hexagonal TiNi3SiGe (space group P-6m2, hexagonal) (external pressure of 4 GPa) was studied in PBEsol, where its theoretical band gap equals 0.0 eV. WSBr4 (space group P-1) (at 1 GPa) was studied in HSE06+D3, where its theoretical band gap equals 2.2 eV. tetragonal Ba2Ga3Al4Ge (space group P-4m2, tetragonal) was studied in optB88-vdW, where its theoretical band gap equals 0.0 eV. Within HISS, SrCd4Mg (space group P4/mmm) is found to have a theoretical band gap of 0.0 eV. cubic WNi4Al (space group F-43m, cubic) (lattice parameters set to WMn4Al values) was studied in HSE06, where its theoretical band gap equals 0.0 eV. Within LDA, monoclinic Zr2Ti2C3 (space group C2/m, monoclinic) is found to have a theoretical band gap of 0.0 eV. NiSi (space group Pmmn) (+1.2% shear strain between [100] and [001]) was studied in vdW-DF-cx, where its theoretical band gap equals 0.0 eV. In the lab, unstrained NiSi (Pnma) shows a band gap of 0 eV (metallic, no gap). Within HISS, hexagonal HgScAu (space group P-62m, hexagonal) is found to have a theoretical band gap of 0.0 eV. Within PBEsol+DMFT, tetragonal Ni3Fe (space group I4/mmm, tetragonal) is found to have a theoretical band gap of 0.0 eV. Ru4CoIr7 (space group C2) (-3.6% uniaxial strain along [010], other dimensions held) was studied in PBEsol, where its theoretical band gap equals 0.0 eV. cubic Ag3TlZrS4 (space group P-43m, cubic) (-0.5% (001) biaxial strain) was studied in optB88-vdW, where its theoretical band gap equals 1.9 eV. CsCl-type CaO (external pressure of 6 GPa) was studied in HSE06, where its theoretical band gap equals 4.5 eV. In experiments on CaO (Fm-3m) at ambient pressure, the band gap is 7.0 eV. Within PBEsol, monoclinic LaBi3Mo4N12 (space group C2, monoclinic) is found to have a theoretical band gap of 1.1 eV. tetragonal NaCuHgSiS4 (space group I-4, tetragonal) (lattice parameters set to CuAgHgSiS4 values) was studied in HSE12s, where its theoretical band gap equals 2.1 eV. Within HSE06, In5Ga3P4As4 (space group Cm) (+1% biaxial strain in the (010) plane) is found to have a theoretical band gap of 0.9 eV. tetragonal Ba2AsVN4 (space group P4mm, tetragonal) was studied in HSE06, where its theoretical band gap equals 0.0 eV. Within DD-r²SCANH, tetragonal Sr2Sc2O5 (space group P4/mmm, tetragonal) is found to have a theoretical band gap of 4.5 eV. InAl3P3Sb (space group Pmm2) was studied in MS2, where its theoretical band gap equals 1.2 eV. Within PBE0-1/3, Ag2SnTe3 (space group Cmc21) is found to have a theoretical band gap of 1.6 eV. As measured, Ag2SnTe3 (phase not stated) has a band gap of 0.08 eV (thermal gap, transport). cubic Ba2TlSbO6 (space group Fm-3m, cubic) was studied in PBEsol, where its theoretical band gap equals 0.0 eV. Within HSE06, trigonal Ca2PdAu3Ga2 (space group P3m1, trigonal) is found to have a theoretical band gap of 0.0 eV. InAl7As7P (space group Cm) (+3% biaxial strain in the (100) plane) was studied in HSE06, where its theoretical band gap equals 2.0 eV. trigonal BeCd5Te6 (space group P3m1, trigonal) was studied in Hartree-Fock, where its theoretical band gap equals 7.4 eV. Within r²SCAN+SOC, tetragonal Al3Mo2Cu (space group P4/mmm, tetragonal) is found to have a theoretical band gap of 0.0 eV. Within r²SCAN50, monoclinic Hf3PtS2Se6 (space group P2/m, monoclinic) (under uniaxial strain of -1% in the [010] direction) is found to have a theoretical band gap of 3.1 eV. Within evGW@r²SCAN, Mg2BiSbN4 (space group Pmn21) is found to have a theoretical band gap of 1.7 eV. CdAu4As2 (space group R-3m) was studied in MGGAC, where its theoretical band gap equals 0.0 eV. Within PBEsol, Sc2Ru4GaZn (space group P4/mmm) is found to have a theoretical band gap of 0.0 eV. tetragonal LaAg2Sn2 (space group I4/mmm, tetragonal) was studied in HSE06, where its theoretical band gap equals 0.0 eV. Pd4NiCuSn2 (space group Pmmm) (+4.5% shear strain between [010] and [001]) was studied in HSE06, where its theoretical band gap equals 0.0 eV. Within HISS, monoclinic C6H15N3O7 (space group P21, monoclinic) (external pressure of 1 GPa) is found to have a theoretical band gap of 6.3 eV. HfPdNiAl (space group F-43m) was studied in HISS, where its theoretical band gap equals 0.0 eV.